Computed values

Crystal; Symmetry; Case; Theory; Remark; Valence band maximum below the vacuum level [eV]; experimental value
antimony triselenide (Sb2Se3); Pnma, No. 62; two-dimensional crystal, 2-layer stack; DFT (LDA); -; 5.3; Sb2Se3 (orthorhombic, Pbnm setting, Pnma): ionisation energy 5.13 eV ((100) face, XPS valence band edge and secondary electron cut-off)
aluminum nitride (AlN); -; (11-20)-oriented surface, t_film = 9.4 Å; DFT-r2SCAN; -; 6.1; AlN (P63mc): ionisation energy 9.5 eV (air-exposed epitaxial film, unchanged after sputter and anneal, synchrotron ARUPS)
1T-hafnium disulphide; -; two-dimensional crystal, 1 ML; DFT-PBE; -; 6.6; -
Rb2PdC2(11-20); P-3m1, No. 164; t_film = 10.9 Å; DFT-r2SCAN; -; 2.3; -
HfSSe; P21/m; sheet, 3 layers; HSE06@PBE; -; 6.3; -
MgTaNbO6(100); P-42_1m, No. 113; t_film = 7.1 Å; DFT-PBEsol; -; 7.9; -
cuprous chloride (CuCl); -; film with its surfaces parallel to the (110) planes, thickness of about 9 Å, with substitution of the outermost Cl by I; DFT-HSE06; -; 5.4; -
MgIn2HfO6(11-20); P-3m1, No. 164; t_film = 7.0 Å; HSE06@PBE; -; 7.0; -
GaAl2P2N; Imm2; (100) surface, 9.0 Å film; DFT-r2SCAN; -; 5.4; -
PbSnTe2; R-3m; (11-20) surface, 9.0 Å film; DFT-r2SCAN; -; 4.7; -
zinc silicon nitride (ZnSiN2); P3m1, No. 156; (11-20)-oriented surface, t_film = 10.7 Å; HSE06@PBE; -; 6.1; -
ordered Zr0.5Ti0.5O2(100); I-4m2, No. 119; t_film = 7.8 Å; DFT-PBEsol; -; 6.9; -
ordered SnS1.5Se0.5; Cm, No. 8; two-dimensional crystal, 2-layer stack; r2SCAN+D3(BJ)-ATM; doubtful; 6.5; -
beta-Sn3N4; P63/m; (0001) surface, 5.2 Å film; DFT-HSE06; -; 6.3; Sn3N4 (Fd-3m): ionisation energy 5.9 eV (film)
hexagonal-diamond germanium(0001); -; 13.2-Å-thick slab passivated with hydrogen; DFT-PBE; -; 4.1; -
MoSeTe; P6_3mc, No. 186; two-dimensional crystal, 1 ML; HSE06@PBE; doubtful; 5.6; -